PBEsol predicts that Na5CuSbAs (R3m) has a lowest Γ-point phonon frequency excluding acoustic modes (imaginary reported as negative) of 43.37 cm^-1.
HSE06 gives Cu₂Mo (R-3m) a lowest Γ-point phonon frequency excluding acoustic modes (imaginary reported as negative) of 92.68 cm^-1.
PBEsol gives W₂Nb₂CN₃ (P3m1) a lowest Γ-point phonon frequency excluding acoustic modes (imaginary reported as negative) of 106.5 cm^-1, a phonon-limited basal-plane resistivity at 300 K of 10.59 μΩ cm, a c-axis electron-phonon resistivity at 300 K of 75.91 μΩ cm, a λep of 0.370 and an electronic mean free path ℓ at 300 K of 8.950 nm.
r2SCAN predicts that Zn₂CdMg₂Te₅ (R3m) has a lowest Γ-point phonon frequency excluding acoustic modes (imaginary reported as negative) of 22.33 cm^-1.
HSE06 predicts that CoSi2 (I4/mcm) (at 6 GPa) has a lowest Γ-point phonon frequency excluding acoustic modes (imaginary reported as negative) of 205.6 cm^-1.
r2SCAN gives Ta2Nb3W (R-3m) a lowest Γ-point phonon frequency excluding acoustic modes (imaginary reported as negative) of 116.5 cm^-1.
PBEsol+SOC gives AlGaIn₂P₄ (P3m1) (at 4 GPa) a lowest Γ-point phonon frequency excluding acoustic modes (imaginary reported as negative) of 41.25 cm^-1.
r2SCAN gives ZnAg₂Se₄ (I4₁/a) a lowest Γ-point phonon frequency excluding acoustic modes (imaginary reported as negative) of -33.36 cm^-1.
PBEsol gives beta-moly disilicide (+1.2% isotropic strain within the (10-10) plane) a lowest Γ-point phonon frequency excluding acoustic modes (imaginary reported as negative) of 191.2 cm^-1.
PET-OMat-S (machine-learned potential) predicts that Al₂CoY (Cmcm) (+1.5% strain applied along the [100] axis) has a lowest Γ-point phonon frequency excluding acoustic modes (imaginary reported as negative) of 113.9 cm^-1.
r2SCAN predicts that AlCo₂Mn (Fm-3m) (+0.8% isotropic strain within the (001) plane) has a lowest Γ-point phonon frequency excluding acoustic modes (imaginary reported as negative) of 240.6 cm^-1.
HISS gives ZnCd₄SeTe₄ (I-4m2) a lowest Γ-point phonon frequency excluding acoustic modes (imaginary reported as negative) of 33.14 cm^-1.
PBEsol gives cubic boron nitride (-1% strain applied along the [001] axis) a lowest Γ-point phonon frequency excluding acoustic modes (imaginary reported as negative) of 1053 cm^-1, an average high-frequency dielectric constant of 4.627, a n∞ (orientational average) of 2.151 and a double refraction (ne − no) of -0.013. In experiments on unstrained BN (cubic, F-43m), the electronic permittivity is 4.5 (300 K). In experiments on unstrained BN (hexagonal layered (hBN), P63/mmc), the size of the birefringence is 0.9 (single crystal, at 250 nm, optically negative, imaging spectroscopic ellipsometry). In experiments on unstrained BN (zincblende, F-43m), the refractive index is 2.117 (nominally at 540-590 nm).
HSE06 predicts that Al₄CdSb₄S (R3m) has a lowest Γ-point phonon frequency excluding acoustic modes (imaginary reported as negative) of 35.19 cm^-1.
r2SCAN predicts that GaIn₃S₃Se₃ (R3) (-3% isotropic strain within the (0001) plane) has a lowest Γ-point phonon frequency excluding acoustic modes (imaginary reported as negative) of 50.32 cm^-1.
PBEsol gives MoMgN₂ (P6₃/mmc) a lowest Γ-point phonon frequency excluding acoustic modes (imaginary reported as negative) of 121.6 cm^-1.
PBEsol gives CdB2O4 (Cccm) (-0.8% uniaxial strain along [100]) a lowest Γ-point phonon frequency excluding acoustic modes (imaginary reported as negative) of 43.17 cm^-1, an average high-frequency dielectric constant of 3.532 and a n∞ (orientational average) of 1.879.
MACE-MPA-0 (machine-learned potential) predicts that V5Pd (Cmmm) (at 4.5 GPa) has a lowest Γ-point phonon frequency excluding acoustic modes (imaginary reported as negative) of 113.0 cm^-1.
PET-OMat-S (machine-learned potential) gives GdNaSe₂ (R-3m) a lowest Γ-point phonon frequency excluding acoustic modes (imaginary reported as negative) of 102.8 cm^-1.
PET-OMAD-S (machine-learned potential) predicts that TiCuGaAl (Pmmm) has a lowest Γ-point phonon frequency excluding acoustic modes (imaginary reported as negative) of 131.4 cm^-1.
CAM-B3LYP gives Mg2TiO4 (P-3m1) a lowest Γ-point phonon frequency excluding acoustic modes (imaginary reported as negative) of 84.21 cm^-1.
PET-OMat-S (machine-learned potential) predicts that Na₆K₃As₂P (Immm) has a lowest Γ-point phonon frequency excluding acoustic modes (imaginary reported as negative) of 41.32 cm^-1.
r2SCAN predicts that Ba3Lu4O9 (R32) (+2% biaxial strain in the (0001) plane) has a lowest Γ-point phonon frequency excluding acoustic modes (imaginary reported as negative) of 20.83 cm^-1, an average high-frequency dielectric constant of 3.994, a n∞ (orientational average) of 1.998 and a double refraction (ne − no) of 0.028.
vdW-DF-cx gives L12 TaCo3 (Pm-3m) a lowest Γ-point phonon frequency excluding acoustic modes (imaginary reported as negative) of 172.3 cm^-1.